* hexagonal GaN: DFT-PBEsol atomic volume 11.4 Å³/atom [measured: volume = 11.52 Å³/atom (diffraction)]
* ordered TaW0.25Mo0.75N2 (C2/m), (010) plane strained biaxially by +1.5%: DFT-PBEsol average DOS within approximately ±0.4 eV of the Fermi level 0.415 states/eV per atom, total energy per atom referenced to zero strain 9.819 meV/atom, average in-plane stress (tensile positive) 10.08 GPa